Computed values

Q: What does r2SCAN give for Li₃WO₃H₃ (R3) (remark: doubtful)?
A: The conduction-band effective mass is 4.17 m0.

Q: What does r2SCAN give for Co₂Pt₃Ni₂ (I4mm)?
A: The magnetization M is 0.92 μB/atom.

Task: estimate the r2SCAN result for NbAs2 (C2/m) (started as C2/m).
Answer: length of lattice vector a 9.371 Å, lattice parameter b 3.415 Å, unit-cell edge length c 7.835 Å, mass per unit volume 7.386 g/cm^3, average distance from each atom to its closest neighbor 2.609 Å and lattice parameter β (conventional cell) 119.5 °
Experiment gives it a = 9.354, b = 3.381, c = 7.799 Å (on the paper's own axes) and a density of 7.41 g/cm³ (monoclinic).

Task: estimate the PBEsol result for ZrMnGe (I4/mmm) (+1.5% uniaxial strain along [001]).
Answer: strain averaged over the two transverse directions -0.392 %

Task: estimate the Stillinger-Weber (force field) result for CdZn₄Se₄Te (R3m) (-1% biaxial strain in the (0001) plane).
Answer: strain energy 2.304 meV/atom and avg. in-plane stress (+ = tension) -1.498 GPa

Task: estimate the r2SCAN result for V₅Ru₃ (P4/mmm).
Answer: ΔE_f -0.35 eV/atom

Q: What does PET-OMat-S (machine-learned potential) give for TaFeB₂ (Pnma)?
A: The Hill shear modulus is 180.0 GPa, the Hill-averaged Young's modulus is 443.5 GPa, the maximum zone-centre vibrational frequency of the computational cell is 827.5 cm-1, the Poisson's ratio (Hill) is 0.232, the longitudinal acoustic velocity (polycrystalline average) is 6.828 km s⁻¹ and the polycrystalline transverse sound velocity is 4.034 km s⁻¹.

Q: What does SCAN+rVV10 give for Ti₂Cr₂CN₃ (Cmm2)?
A: The magnetization M is 0.00 μB/atom.

Q: What does r2SCAN0 give for C₂H₁₂F₆N₆Ti (C2/m) (+1.2% biaxial strain in the (001) plane)?
A: The computed VBM–CBM gap is 5.61 eV.

Task: estimate the HSE06+BSE result for SO3 (P21/c) (+6.75% shear strain between [001] and [010]).
Answer: binding energy of the lowest Q = 0 exciton 2.233 eV, optical gap (lowest bright exciton) 5.805 eV, photon energy at which the absorption coefficient reaches 10 μm⁻¹ 5.661 eV, reflectance R at λ = 589 nm 6.735 % and refractive index at 589 nm 1.701

Task: estimate the HSE06 result for Sc₄As₂Se₃ (C2/m) (+3% uniaxial strain along [010]).
Answer: length of lattice vector a 12.74 Å, lattice parameter b 4.011 Å, unit-cell edge length c 9.609 Å, mass per unit volume 4.440 g/cm^3, average distance from each atom to its closest neighbor 2.637 Å and shortest As–X distance (X in the first shell) 2.548 Å

Q: What does AM05 give for LaO₂ (Fm3̄m)?
A: The N(E) within ~0.2 eV of E_F is 1.807 states/eV per atom and the average Fermi velocity is 1.716 10⁵ m/s.

Q: What does r2SCAN give for Cu₂AuTe₆ (P3̄1m) (on the lattice of Pd2AuTe6)?
A: The N(E) within ~0.2 eV of E_F is 0.518 states/eV per atom.

Task: estimate the MACE-MPA-0 (machine-learned potential) result for Co₂Al₂Si (P3̄m1).
Answer: C44 104.3 GPa, Poisson's ratio (Hill) 0.278, longitudinal acoustic velocity (polycrystalline average) 7.785 km s⁻¹, polycrystalline transverse sound velocity 4.319 km s⁻¹ and Debye temperature (elastic) 609.5 K

Task: estimate the r2SCAN result for CuInSn₆ (R3̄) (-3.6% uniaxial strain along [1-100]).
Answer: strain averaged over the two transverse directions 2.703 %

Q: What does r2SCAN give for Cd₃Be₂Te₅ (R3m)?
A: The conduction-band effective mass is 0.14 m0.